HfNiSi2 (Cmcm)
functional: r²SCAN+rVV10
formation enthalpy: -0.69 eV per atom

ordered Na0.5Li0.5GeCl3 (R3, rhombohedral)
functional: r²SCAN
lowest optical phonon frequency at Γ (imaginary shown as negative): 45.54 cm^-1

Zr2WSi2 (zirconium tungsten silicide) (P4/mbm, tetragonal)
functional: LAK
reflectance (589 nm): 50.10 %
refractive index at 589 nm: 3.515
extinction coefficient κ (λ = 589 nm): 2.791
refractive index at 193 nm: 2.191
extinction coefficient κ (λ = 193 nm): 1.998

Ba2PH (P4/nmm, tetragonal)
functional: HSE06
formation enthalpy: -0.90 eV per atom

RbZn2Br5 (rubidium zinc bromide) (C2, monoclinic)
functional: PET-MAD-S 1.6 (machine-learned potential)
bulk elastic modulus: 10 GPa

fcc Kr (Fm-3m)
functional: sX-LDA
calculated bandgap: 8.14 eV
expt.: band gap 11.6 eV (exciton series limit in absorption and reflection)

Hf-Cu-Pb compound HfCuPb (Pnma, orthorhombic), ε_biax = -1% in the (100) plane
functional: PBEsol
calculated bandgap: 0.00 eV

InGeTe3 (P-31m), +0.5% biaxial strain in the (0001) plane
functional: HSE06
calculated direct band gap: 1.163 eV